Computed values

r²SCAN run on Y2CoAl4Ge2 (No. 139) finished: resistivity at 300 K (a) = 16 μΩ cm, resistivity at 300 K (c) = 78 μΩ cm
r²SCAN run on SrRu2As2 (No. 139) finished: resistivity at 300 K (a) = 37 μΩ cm, resistivity at 300 K (c) = 33 μΩ cm
r²SCAN run on LaAu3In4 (No. 123) finished: resistivity at 300 K (a) = 17 μΩ cm, resistivity at 300 K (c) = 45 μΩ cm
r²SCAN run on LaRh2Ga2 (No. 129) finished: resistivity at 300 K (a) = 56 μΩ cm, resistivity at 300 K (c) = 140 μΩ cm
r²SCAN run on YRh2Si2 (No. 139) finished: resistivity at 300 K (a) = 26 μΩ cm, resistivity at 300 K (c) = 12 μΩ cm
PBEsol + SOC run on NaZr2AsTe2 (No. 166) finished: resistivity at 300 K (a) = 58 μΩ cm, resistivity at 300 K (c) = 550 μΩ cm
r²SCAN run on hexagonal OsB2 finished: resistivity at 300 K (a) = 70 μΩ cm, resistivity at 300 K (c) = 29 μΩ cm; vs observed: OsB2 (orthorhombic, Pmmn): resistivity = 36 μΩ cm (ceramic, 300 K, four-probe ac resistivity)
PBEsol + SOC run on 1T-NiTe2 finished: resistivity at 300 K (a) = 18 μΩ cm, resistivity at 300 K (c) = 20 μΩ cm
PBEsol + SOC run on ZrPtAl (No. 189) finished: resistivity at 300 K (a) = 190 μΩ cm, resistivity at 300 K (c) = 46 μΩ cm
r²SCAN run on Zr5CN4 (No. 166) finished: resistivity at 300 K (a) = 17 μΩ cm, resistivity at 300 K (c) = 19 μΩ cm
r²SCAN run on L10 AgAu (No. 123) finished: resistivity at 300 K (a) = 2.5 μΩ cm, resistivity at 300 K (c) = 3.0 μΩ cm
r²SCAN run on ZrZn2Ge2 (No. 63) finished: resistivity at 300 K (a) = 28 μΩ cm, resistivity at 300 K (b) = 65 μΩ cm, resistivity at 300 K (c) = 28 μΩ cm